First-principles data

Within PBE, VNbP2 (#156) (under 6 GPa pressure) is found to have a cell parameter a of 4.097 Å, a c-axis lattice parameter of 4.798 Å, a D_calc of 4.899 g/cc, a mean nearest-neighbour distance of 2.365 Å and a V-site bond length averaged over the 5 nearest neighbours of 2.379 Å. CoVAs2 (#31) was studied in r2SCAN, where its computed bandgap energy equals 0.00 eV. ilmenite CdSnO3 (R-3) was studied in mBJ, where its computed direct gap Eg,dir equals 3.205 eV. As measured, it has a band gap of 3.07 eV (ilmenite). ZrHfS4 (#123) was studied in SevenNet-0 (machine-learned potential), where its average volume per atom equals 20.3 Å³ per atom. Within PBE+D3(BJ), monoclinic cesium hydrogen sulfate ((100) in-plane biaxial strain of -0.5%) is found to have an average volume per atom of 15.8 Å³ per atom. Measurements on unstrained CsHSO4 (P21/c) find a volume of 16.35 Å³/atom (diffraction). SnTiSi2O8 (#65) was studied in rigid-ion Morse (force field) (remark: without LO-TO splitting), where its highest phonon wavenumber at q = 0 (without LO–TO splitting) equals 949 cm⁻¹. Within Stillinger-Weber (force field), Cd2Hg2S3Te (#156) (remark: without LO-TO splitting) is found to have a highest phonon wavenumber at q = 0 (without LO–TO splitting) of 354 cm⁻¹. CaMg4Y (#216) was studied in r2SCAN, where its average volume per atom equals 27.0 Å³ per atom. Ge3Si3N8 (#9) (+1.5% [010]/[001] shear strain) was studied in PBEsol, where its total energy per atom referenced to zero strain equals 0.787 meV atom⁻¹ and its τ equals 1.459 GPa. Ga2TeS (#123) (under 2 GPa pressure) was studied in PBEsol, where its computed bandgap energy equals 0.00 eV. tungsten mononitride (#216) was studied in RPBE (remark: doubtful: it includes the strain energy of another functional's geometry), where its energy relative to the P63mc phase equals 358.2 meV atom⁻¹. TiSiC2 (#160) was studied in PBEsol, where its computed direct gap Eg,dir equals 1.346 eV. Within LDA, a sheet of NbS2 is found to have a formation energy from the elements of -1.25 eV/atom. ZrWS4 (#10) (under 0.5 GPa pressure) was studied in GFN1-xTB (tight binding) (remark: doubtful: it relaxed to a cell whose proportions differ from the given one's by over 8%), where its electronic density of states near the Fermi level (within about 0.2 eV) equals 0.905 states/eV per atom. Within vdW-DF-C09, In4Te2SeS (#156) is found to have a computed bandgap energy of 0.16 eV. Within r2SCAN, Rb3VO3 (P21/c) is found to have a magnetization M of 0.00 μB/atom.